Calculated properties

Zr₂VN₃ (space group Immm) (+1% [100] uniaxial strain) was studied in r2SCAN, where its near-Fermi-level density of states (DOS, window half-width ≈ 0.2 eV) equals 0.349 states/eV per atom, its spin polarization near EF equals 31.43 % and its maximum atom-resolved spin moment equals 1.984 μ_B. SiH₃BrClF (space group Pnma) was studied in r2SCAN+rVV10, where its formation energy from the elements equals -0.64 eV per atom. Ti2GeN (space group R-3m) was studied in PBEsol+DMFT, where its largest long-lived d-shell local moment in the paramagnetic state equals 0.135 μ_B, its largest unscreened (instantaneous) d-shell local moment equals 1.559 μ_B and its quasiparticle mass renormalization equals 1.199. Within HSE06, CsIBr₆ (space group P1̄) (initialized in the P1 phase) (remark: doubtful: it relaxed to a cell whose proportions differ from the given one's by over 8%) is found to have a computed minimum direct energy gap of 3.125 eV. Within HSE06, PbCd₂Te₃ (space group C2/c) is found to have a near-Fermi-level density of states (DOS, window half-width ≈ 0.4 eV) of 0.088 states/eV per atom. Within PBEsol, HfPdFeGa (space group I4̄m2) ([001], [110] shear strain component = +2.4%) is found to have an avg. NN distance rNN of 2.646 Å, a minimum distance from Ga to its nearest neighbors of 2.638 Å and a maximum first-shell Ga–neighbour separation r_max of 2.709 Å. Within WC, Sr₂Zn₃Ga₄Pb (space group P4̄m2) (+1.6% [110] uniaxial strain) is found to have a near-Fermi-level density of states (DOS, window half-width ≈ 0.2 eV) of 0.337 states/eV per atom. HfSSe (space group P63mc) was studied in HSE06, where its computed minimum direct energy gap equals 2.405 eV. Mg3CdPbSeTe4 (space group Cm) was studied in evGW0@r2SCAN, where its computed minimum direct energy gap equals 2.688 eV. Within LDA (VWN), Li₂ThBi₂ (space group P3̄m1) (external pressure of 3 GPa) is found to have a hole conductivity effective mass (directional harmonic mean) of 0.276 m0. Mg2SnS4 (space group I-42m) was studied in r2SCAN, where its computed minimum direct energy gap equals 2.990 eV. In the lab, Mg2SnS4 (orthorhombic, Pnma) shows a band gap of 2.05 eV (approximate). Y₂Ag₂MgGa₂ (space group P1̄) (P1̄ ordered phase) was studied in PET-OMat-S (machine-learned potential), where its compression modulus equals 68 GPa. Mn₃Fe₇Pt₂Pd₂ (space group P4mm) was studied in SevenNet-l3i5 (machine-learned potential) (remark: not the ground state), where its Hill-averaged shear modulus GH equals 63.89 GPa, its Hill-averaged Young's modulus equals 175.0 GPa, its single-crystal elastic constant C11 equals 289.4 GPa, its single-crystal elastic constant C12 equals 162.6 GPa, its single-crystal elastic constant C13 equals 197.3 GPa and its single-crystal elastic constant C33 equals 333.4 GPa. Within optB88-vdW, C₆H₁₄P₄O₄Te₂ (space group P1̄) (under biaxial strain of +1.2% in the (001) plane) is found to have a computed minimum direct energy gap of 0.723 eV. Within rev-vdW-DF2, Zn3S2Se (space group R3m) is found to have an average electron effective mass of 0.14 m0. NbPt₂ (space group Fd3̄m) was studied in LDA, where its mean atomic volume equals 16.0 Å³ per atom. Measurements on NbPt2 (Immm) find a volume of 15.60 Å³/atom (diffraction). Within PET-OMat-S (machine-learned potential), PtNiAl2 (space group Pm-3m) is found to have a formation energy from the elements of -0.80 eV per atom. Within r2SCAN+rVV10, La₃Pd₂O₇ (space group I4/mmm) is found to have a near-Fermi-level density of states (DOS, window half-width ≈ 0.4 eV) of 0.170 states/eV per atom. Within PBEsol, SrPb2Te3 (space group P-3m1) is found to have an average electron effective mass of 0.16 m0. Within r2SCAN+D3(BJ), AlGeS₃ (space group P3̄1m) (lattice parameters set to InGeS₃ values) is found to have an avg. NN distance rNN of 2.324 Å and an average of the 6 shortest interatomic distances from the Al site of 2.515 Å. Within r2SCAN, GdLa3O (space group P4/mmm) is found to have a single-crystal elastic constant C33 of 76.38 GPa, a single-crystal elastic constant C44 of 38.14 GPa, a maximum atom-resolved spin moment of 8.019 μ_B, a Voigt-Reuss-Hill Poisson ratio ν_VRH of 0.262, a polycrystalline longitudinal sound velocity of 3.475 km/s and a transverse sound velocity vt of the polycrystalline aggregate of 1.975 km/s. C₂N₂Te₃ (space group Pnma) was studied in rVV10, where its computed minimum direct energy gap equals 1.278 eV. hcp Mg (under biaxial strain of +3% in the (0001) plane) was studied in PBEsol, where its near-Fermi-level density of states (DOS, window half-width ≈ 0.2 eV) equals 0.402 states/eV per atom and its mean Fermi speed equals 10.06 10⁵ m/s. Within HSE12, 3R-MoSe₂ is found to have a computed Eg of 1.66 eV. Experimentally, MoSe2 (3-layer polytype, R3m) has an optical gap of 1.4 eV (nanostructure, 2 layers, 4 K, photoluminescence). Within HSE06, IrCo₃ (space group Imm2) (under biaxial strain of +1.6% in the (001) plane) is found to have a computed Eg of 0.00 eV. Within r2SCAN, Au9Zn2Cu (space group Cmmm) is found to have a near-Fermi-level density of states (DOS, window half-width ≈ 0.4 eV) of 0.278 states/eV per atom. TaNbRuCo₃ (space group R3m) ((112̄0)-plane biaxial strain: +2.4%, cell clamped out of plane) was studied in r2SCAN, where its near-Fermi-level density of states (DOS, window half-width ≈ 0.2 eV) equals 0.951 states/eV per atom, its spin polarization near EF equals -4.41 % and its maximum atom-resolved spin moment equals 1.608 μ_B. Within PET-MAD-S 1.6 (machine-learned potential), AgPbSeF (space group P4/nmm) is found to have a mean atomic volume of 20.3 Å³ per atom. Within PBEsol, FrRbMnF₅ (space group Pmmm) is found to have a net magnetization of 0.00 μ_B/atom. Ti3ZrIn2C2 (space group P-3m1) was studied in PBEsol, where its mean atomic volume equals 15.5 Å³ per atom. CsLiCdF₆ (space group P3̄1c) was studied in r2SCAN, where its formation energy from the elements equals -2.08 eV per atom. Within rMGGAC, K₂LiGaF₆ (space group Fm3̄m) is found to have a computed Eg of 8.13 eV.